Crystal, Symmetry, System, Method, Result, experimental value
Co8NiAg, P3m1, -, PET-OMat-S (machine-learned potential), E_f 0.1 eV per atom, -
rhombohedral Ge₅Si₈C, R3m, -, SevenNet-0 (machine-learned potential), isotropic shear modulus μ (Hill approximation) 33.03 GPa; Young's modulus E in the Hill approximation 86.55 GPa; elastic stiffness c11 109.7 GPa; elastic stiffness c12 49.87 GPa; elastic stiffness c13 56.91 GPa; elastic stiffness c33 145.0 GPa, -
trigonal Mg₄Cd₄S₇Se, P3m1, -, PET-OMat-S+D3(BJ) (machine-learned potential), lowest Γ-point phonon frequency excluding acoustic modes (imaginary reported as negative) 21.60 cm^-1, -
B20 CoSi, P213, -1.5% biaxial strain in the (110) plane, LDA, calculated VBM–CBM gap 0.0 eV, -
tetragonal YbNi₂As₂, I4/mmm, -, HSE, V/N 16 A^3/atom, -
Gd2S3-type Y2O3, Pnma, +0.8% biaxial strain in the (001) plane, PET-MAD-S 1.6 (machine-learned potential), V/N 13 A^3/atom, "unstrained Y2O3 (Ia-3): volume = 14.90 Å³/atom (295 K, diffraction)"
trigonal BaPbZn₂O₂S₂, P3m1, -, vdW-DF3-opt2, calculated VBM–CBM gap 2.0 eV, -
orthorhombic WZnAl₂, Pmm2, -, SCAN, electronic density of states near the Fermi level (within about 0.2 eV) 0.400 states/eV per atom; avg. Fermi velocity vF 4.937 10⁵ m/s, -
InNbCN, P-6m2, -, PET-MAD-S 1.6 (machine-learned potential), elastic stiffness c44 77.07 GPa; Poisson's ratio (Voigt–Reuss–Hill average) 0.294; polycrystalline longitudinal sound velocity 6.800 km s⁻¹; aggregate shear-wave velocity VS 3.672 km s⁻¹; Debye characteristic temperature from elastic data 533.8 K, -
triclinic Al₅GaP₅As, P1, -, r²SCAN, calculated VBM–CBM gap 1.8 eV, -
tetragonal Ba₂PrRuO₆, P4/mmm, +3% uniaxial deformation along [100], GGA-PBEsol, maximum atom-resolved spin moment 1.146 Bohr magnetons, "unstrained Ba2PrRuO6 (P21/c): ordered moment = 2.2 μB (powder, for Pr, 7 K, neutron diffraction)"
LiK2F6, P-62m, -, SevenNet-0 (machine-learned potential), E_f -1.7 eV per atom, -
orthorhombic GdY₂Ag₃In₃, Amm2, "biaxial ε∥ = +1%, (001) plane", GGA-PBEsol, net spin moment 0.8 μ_B/atom, -
In2Al3AsBi4, R3m, -, GGA-PBEsol, isotropic shear modulus μ (Hill approximation) 19.74 GPa; Young's modulus E in the Hill approximation 51.37 GPa; elastic stiffness c11 72.47 GPa; elastic stiffness c12 30.98 GPa; elastic stiffness c13 25.51 GPa; elastic stiffness c33 78.56 GPa, -
orthorhombic Y₃NbO₇, Cmcm, "biaxial ε∥ = +0.8%, (001) plane", HSE, V/N 13 A^3/atom, -
trigonal ZnSbAs, P3m1, -, GGA-PBEsol, K0 69 GPa, -
tetragonal TaFeNi₂, P4/mmm, -, BEEF-vdW, V/N 12 A^3/atom, -
triclinic NaFeClBr₃, P1, -, N12, maximum atom-resolved spin moment 3.540 Bohr magnetons, -
Au3In2, Fddd, -, r²SCAN, E_f -0.2 eV per atom, -
orthorhombic NiRhAl₂, Imm2, -, GGA-PBEsol, calculated VBM–CBM gap 0.0 eV, -
Rb2TiBrCl5, I4mm, +1.5% uniaxial strain along [110], HSE, V/N 30 A^3/atom, -
trigonal Tl₂Se, P3̄m1, -, PET-OMAD-S (machine-learned potential), isotropic shear modulus μ (Hill approximation) 9.28 GPa; Young's modulus E in the Hill approximation 24.15 GPa; elastic stiffness c11 38.23 GPa; elastic stiffness c12 12.12 GPa; elastic stiffness c13 17.36 GPa; elastic stiffness c33 20.17 GPa, -
trigonal MoVTe₄, P3̄m1, "(0001) in-plane biaxial strain of +2%, no out-of-plane cell relaxation", r2SCAN+rVV10, electronic density of states near the Fermi level (within about 0.4 eV) 0.232 states/eV per atom; spin polarization ratio near the Fermi energy 40.32 %; maximum atom-resolved spin moment 1.284 Bohr magnetons; E_strain 8.941 meV/atom; mean in-plane stress σ∥ (positive = tensile) 2.621 GPa, -
orthorhombic Sc₂MnCuSi₄, Amm2, -, BEEF-vdW, V/N 15 A^3/atom, -